Crystal & Symmetry & Theory & Result & experimental value \\
\hline
silver gallium telluride & No. 33 & r²SCAN & calculated VBM–CBM gap 0.85 eV & AgGaTe2 (chalcopyrite, I-42d): band gap = 1.32 eV (direct) \\
YCuO3 & Pnma & r²SCAN & ρ$_{calc}$ 5.92 g/cm³; E$_{coh}$ per atom 5.58 eV per atom & - \\
CePtAu & No. 12 & r2SCAN+rVV10 & mean atomic volume 21.6 Å3/atom & - \\
V5Si3 & I4/mcm & r²SCAN & mean atomic volume 12.8 Å3/atom & volume = 13.21 Å³/atom (diffraction) \\
Ca$_5$SnBr$_6$ & No. 12 & DD-r2SCANH with spin-orbit coupling & calculated VBM–CBM gap 2.52 eV & - \\
Y4Pt7Ge6 & Im-3m & r²SCAN & ρ$_{calc}$ 11.65 g/cm³; E$_{coh}$ per atom 5.68 eV per atom; density of states at the Fermi level 0.403 per eV per atom & - \\
SrB$_{12}$ & No. 225 & PBE & E$_{form}$ -0.05 eV per atom & - \\
MoBr$_6$Cl$_2$ & No. 11 & r²SCAN & magnetic moment per atom 0.22 Bohr magnetons per atom & - \\
CsPd$_2$P$_2$ & No. 139 & r2SCAN+rVV10 & ρ$_{calc}$ 5.73 g/cm³; E$_{compound}$ − E$_{competing}$ phases 72 meV atom⁻¹; E$_{coh}$ per atom 3.87 eV per atom; density of states at the Fermi level 0.43 per eV per atom & - \\
PdF2-type cobalt(II) fluoride & - & G0W0 from HSE06 & smallest direct QP gap between same-spin bands from one-shot GW on HSE06 7.33 eV; spin splitting of the conduction band edge (HSE06+G0W0) 0.00 eV; bandgap from single-shot GW on top of HSE06 7.33 eV; VBM spin splitting (G0W0, HSE06 starting point) 0.00 eV & - \\
LiScCo$_2$Ga$_2$ & No. 36 & PBEsol & ρ$_{calc}$ 6.15 g/cm³; density of states at the Fermi level 0.91 per eV per atom & - \\
rock-salt barium oxide & No. 225 & G0W0 from HSE06 & min. E$_g$^dir (G0W0, HSE06 start) 4.30 eV; minimum direct gap minus fundamental gap (G0W0 on HSE06) 0.00 eV & smallest direct gap = 3.98 eV (NaCl type, single crystal, 2 K, direct gap at X point) \\
Rb$_2$AgPdBr$_6$ & No. 139 & HSEsol & ρ$_{calc}$ 4.91 g/cm³; E$_{compound}$ − E$_{competing}$ phases 36 meV atom⁻¹ & - \\
SrAl$_2$ & No. 141 & PBE & mean atomic volume 27.5 Å3/atom & - \\
AgYTe$_2$ & No. 156 & HSE06 & calculated VBM–CBM gap 1.72 eV & - \\
C14 VBe$_2$ & No. 194 & BEEF-vdW & E$_{form}$ -0.22 eV per atom & - \\